DFT results

Compound	Symmetry	Theory	Bulk modulus B [GPa]	expt.
HfNbInAl	P4mm	PET-OMat-S (machine-learned potential)	120	-
CaCu2AgZn2	P-3m1	DFT-PBEsol	71	-
Mg2Sc2Ni	I4/mmm	MACE-MPA-0 (machine-learned potential)	56	-
ScCu2Ga	P4/mmm	PET-OMAD-S (machine-learned potential)	95	-
Cs3AuCl2	I4/mmm	PET-MAD-S 1.6+D3(BJ) (machine-learned potential)	14	-
Ga5PAs3Sb	R3m	DFT-PBEsol	66	-
Y3PtZn2	P-3m1	DFT-PBEsol	85	-
Hf2ZrCN2	I4/mmm	PET-OMAD-S (machine-learned potential)	244	-
Li2AgPS4	I-42m	DFT-PBEsol	43	-
AlN	P4_2/mnm	DFT (r2SCAN)	200	AlN (wurtzite, P63mc): bulk modulus = 208 GPa (powder, high-pressure XRD)
La3Au	P4/mmm	DFT-PBEsol	37	-
Pt4Al3GaGe4	P-43m	PET-MAD-S 1.6 (machine-learned potential)	118	-